YScIn2N4 (space group R-3m, #166), (11-20) face, thickness t = 8.3 Å; DFT-LDA (remark: doubtful: it includes the strain energy of another functional's geometry); surface energy 2.24 J/m²
Nb2RhGa (space group Pmmm, #47), (110) face, thickness t = 9.3 Å; PW91 (remark: doubtful: it includes the strain energy of another functional's geometry); surface energy 1.62 J/m²
diamond cubic Si (space group Fd-3m); GW (G₀W₀@PBE); computed band gap 1.04 eV; vs experiment: band gap = 1.1 eV (bulk)
TiMoSi2 (space group Pmm2), Ge substituting for Si (next to 2 Mo, 6 Si and 4 Ti), 1 in 16; revTPSS; density of states within about 0.4 eV of the Fermi level 0.447 states/eV per atom
ordered Sn0.75Si1.25GeC (space group P3m1, #156), neutral point defect Vac_C (site 1 of 4), 48-atom cell, μi = μi(pure element); TPSS (remark: doubtful: it includes the strain energy of another functional's geometry); formation energy 0.08 eV
rock-salt hafnium mononitride, point defect S_N, substituted fraction x = 1/27; SevenNet-l3i5 (machine-learned potential); substitution energy 1.87 eV
GaAl3N3P (space group P3m1, #156); LAK; density of states within about 0.4 eV of the Fermi level 0.034 states/eV per atom
Sn2PtS3Se3 (space group Cm, #8), 2D form, 2-layer slab; r2SCAN meta-GGA (remark: doubtful); electron affinity 4.85 eV
Ba2TiO4 (space group I4/mmm), neutral Ti vacancy, 35-atom cell, from the pure elements; MACE-MPA-0+D3(BJ) (machine-learned potential); formation energy 13.62 eV
BaHgO2 (space group R-3m, #166), (11-20) face, thickness t = 4.2 Å; GGA-PBE; electron affinity 1.91 eV
CoNi3B2 (space group Fmm2, #42); WC (remark: doubtful: it includes the strain energy of another functional's geometry); formation energy -0.35 eV per atom
K2AlInTe4 (space group I-42m); PBE+D3(BJ); bulk modulus 22 GPa
ordered WGe0.8Si1.2 (space group P1, #1), neutral point defect Vac_Ge (site 2 of 4), 30-atom cell, μi = μi(pure element); PET-OMAD-S (machine-learned potential); formation energy 1.53 eV
Cs2PdHgI6 (space group I4/mmm, #139); GGA-PBE; density 4.936 g/cm³; mean distance to the nearest neighbour 3.001 Å; lattice constant a 8.673 Å; lattice constant c 11.93 Å; mean distance from I to its nearest neighbour 2.676 Å
ordered In0.5Ga0.5Sb (space group P1, #1), point defect Hg_In (site 1 of 3), substituted fraction x = 1/6; GGA-PBEsol; lattice constant a 4.434 Å; lattice constant b 7.745 Å; lattice constant c 11.83 Å; mean distance from the doped site to its 4 nearest neighbours 2.760 Å; change in volume per atom -0.562 %
ordered Ge1.5Si1.5N4 (space group P-6, #174), neutral point defect Li_i, 28 atoms per supercell; GGA-PBE; computed widest gap near the Fermi level 3.018 eV; computed gap between filled and empty levels 0.000 eV
fcc nickel, (111) face, thickness t = 10.0 Å; r2SCAN meta-GGA (remark: doubtful: it includes the strain energy of another functional's geometry); surface energy 2.08 J/m²; vs experiment: Ni (Fm-3m): mean surface energy = 1.73 J/m²
NaHFCl (space group R3m, #160), (11-20) face, thickness t = 6.1 Å; PBE0@PBE; computed band gap 6.88 eV
In2Al2S5O (space group C2); SevenNet-0 (machine-learned potential); volume 18.4 Å³ per atom
2H-SnS2 (space group P-3m1), under -1.6% of biaxial strain in the (0001) plane; PBE+D3(BJ); lattice constant a 3.609 Å; lattice constant c 5.889 Å; vs experiment: unstrained SnS2 (hP3, P-3m1): a = 3.64 Å
1T-CrTe2 (space group P-3m1), sheet, 4 layers; rVV10; magnetic moment 0.82 μB per atom
TiTaAl4 (space group Amm2, #38), (010) face, thickness t = 3.9 Å; GGA-PBEsol; computed band gap 0.00 eV
wurtzite CdSe (space group P63mc), As substituting for Se, 1 in 18; HSE06 hybrid DFT; net spin moment of the cell 1 μB; largest spin moment on one atom 0.224 μB
rock-salt TiN (space group Fm-3m), (110) surface, 13.5 Å film; MEAM (force field); surface energy 2.62 J/m²
3R-molybdenum disulphide (space group R3m, #160), 2D form, 2-layer slab; HSE06 hybrid DFT (remark: doubtful); ionization energy 5.76 eV; vs experiment: MoS2 (2H monolayer, P63/mmc): ionisation energy = 6.02 eV (monolayer, UPS)
TiNbRu2 (space group P4/mmm), (110) surface, 4.3 Å film; GGA-PBE; work function 3.93 eV
ordered Ba0.5Sr0.5NbO3 (space group Fm-3m, #225); SevenNet-l3i5 (machine-learned potential); transverse speed of sound in a polycrystal 3.517 km/s; elastic Debye temperature 485.4 K
InGa2PSb2 (space group I-4m2, #119); GGA-PBEsol; lattice constant a 4.252 Å; lattice constant c 18.16 Å; density 5.348 g/cm³; mean distance to the nearest neighbour 2.566 Å; shortest distance between two atoms 2.464 Å
GaAlO3 (space group P-1), Cd substituting for Al, 1 in 6; GGA-PBE (remark: doubtful: it includes the strain energy of another functional's geometry); substitution energy 6.90 eV
ordered Sn0.25Ge0.375Si0.375 (space group P1, #1), point defect Sb_Ge (site 2 of 6), substituted fraction x = 1/12; r2SCAN meta-GGA; density of states within about 0.4 eV of the Fermi level 0.122 states/eV per atom
LiI (lithium iodide), (110) thin film, about 11 Å thick, with bromine in place of the outermost iodine; GGA-PBEsol; computed smallest direct gap 3.266 eV
PtNiTe2 (space group R3m, #160), (11-20) face, thickness t = 7.8 Å; GGA-PBE (remark: doubtful: it includes the strain energy of another functional's geometry); surface energy 0.59 J/m²